First-principles data

r2SCAN meta-GGA predicts that a neutral In vacancy in InGa2AlO6 (space group R3) (40-atom cell) has a cell spin magnetic moment of 3 μB and a maximum site-projected spin moment of 0.580 μB.
r2SCAN meta-GGA gives a neutral Mo-on-Ti antisite defect (site 3 of 3) in Ti₃MoN₂ (space group Imm2, #44) (in-plane biaxial strain of -3%, (001)-oriented ({001} in the tetragonal setting), supercell size 30 atoms) an electronic density of states near the Fermi level (within about 0.4 eV) of 0.633 states/eV per atom.
DFT (PBE) predicts that a sheet of Si2Ge4As3P3 has an average distance from each atom to its closest neighbor of 2.373 Å, a distance between the outermost atomic planes of 4.972 Å, a length of lattice vector a of 3.688 Å, a unit-cell edge length b of 21.51 Å, a mean Ge–neighbor distance (4 nearest neighbors) of 2.441 Å and a mean Si–neighbor distance (4 nearest neighbors) of 2.358 Å.
BLYP gives the LiSc(100) surface (space group P4/nmm, #129) (4.8 Å thick film) an electronic density of states near the Fermi level (within about 0.2 eV) of 1.144 states/eV per atom.
PET-MAD-S 1.6+D3(BJ) (machine-learned potential) gives Zn₂PBr (space group P3m1, #156) a mean atomic volume of 23.1 A^3/atom.
DFT (PBE) predicts that the Mg₃F₂Br₄(100) surface (space group I4/mmm, #139) (3.9 Å thick film) has a CBM depth below vacuum of 4.33 eV.
MACE-MPA-0 (machine-learned potential) gives the (001) surface of α-cristobalite GeO2 (space group P41212) (5.5 Å film) a specific surface energy of 1.35 J m-2.
DFT (PBE) predicts that RbKLa₂Te₄ (space group C2/m, #12) has a lowest Γ-point phonon frequency excluding acoustic modes (imaginary reported as negative) of 51.79 cm-1.
WC predicts that Al2AsSb (space group R3m) has a directionally averaged hole effective mass (harmonic mean) of 0.208 m0.
DFT (PBEsol) gives the Zn₃STe₂(100) surface (space group I4̄m2, #119) (4.2 Å thick film) a CBM depth below vacuum of 3.54 eV.
DFT (PBEsol) predicts that Au₂P₃TeI₂ (space group Pm, #6) has a ρ of 7.174 g cm⁻³, an average distance from each atom to its closest neighbor of 2.544 Å, a length of lattice vector a of 4.297 Å, a unit-cell edge length b of 3.780 Å, a c-axis length of 12.43 Å and an interaxial angle β in the conventional cell of 95.40 degrees.
LAK predicts that a Ta dopant on a Zr site in ZrWAlC (space group P6̄m2, #187) (1 in every 8 substituted) has an electronic density of states near the Fermi level (within about 0.4 eV) of 0.464 states/eV per atom.
DFT (PBE) gives the LaAuAl₃(100) surface (space group I4mm, #107) (8.8 Å thick film) a specific surface energy of 1.21 J m-2.
DFT-LDA gives the (110) surface of CsSc3Au2Te6 (space group C2/m) (12.0 Å film) a specific surface energy of 0.46 J m-2.
PBE+D3(BJ)-ATM predicts that the (110) surface of rock-salt KCl (space group Fm-3m) (11.3 Å film) has an ionization energy of 5.77 eV. In the lab, KCl (Fm-3m) shows an ionisation energy of 8.6 eV (slow-electron absorption).
DFT-LDA gives a 2D sheet of InGa₂Sb₃Te₉ (remark: doubtful: the cell and its end members may not have kept one structure) a ΔE_mix vs. isostructural 2D InSbTe₃ and 2D GaSbTe₃ of 0.620 meV per atom.
r2SCAN+rVV10 predicts that a Br dopant on an O site (next to 2 Ta and 1 W) in TaWO₄ (space group Cmmm, #65) (12.5% Br doping) has an electronic density of states near the Fermi level (within about 0.4 eV) of 0.354 states/eV per atom.
DFT (PBE) gives the (010) surface of MoP2 (space group Cmc21) (5.6 Å film) an average distance from each atom to its closest neighbor of 2.294 Å, a distance between the top and bottom atomic planes of the slab of 4.553 Å and a shortest interatomic distance of 2.209 Å.
SevenNet-0 (machine-learned potential) gives BaCaLiMgZn₂ (space group Pm, #6) an E_form of -0.15 eV atom⁻¹.
SevenNet-0+D3(BJ) (machine-learned potential) gives In3Al6CN8 (space group P1) (far pair) a defect pairing energy (negative when pairing is favourable) of -0.203 eV.
r2SCAN meta-GGA gives a neutral Sb vacancy defect (next to 4 Ga) in Ga₂AlSb₃ (space group I4̄m2, #119) (30-atom simulation cell, -1% equibiaxial strain parallel to (001)) (remark: doubtful) a cell spin magnetic moment of 0.250 μB and a maximum site-projected spin moment of 0.018 μB.
DFT (PBE) predicts that the α-TeO₂(001) surface (7.4 Å thick film) (remark: doubtful: it includes the strain energy of another functional's geometry) has a specific surface energy of 0.39 J m-2.
r2SCAN+rVV10 gives a 2D sheet of ordered W₀.₅Mo₀.₅O₃ (space group Amm2, #38) (3 layers thick) (remark: doubtful) a work function of 9.00 eV.
DFT (PBEsol) predicts that the PrCoMnSi₂(100) surface (space group I4̄m2, #119) (4.0 Å thick film) has a work function of 3.95 eV.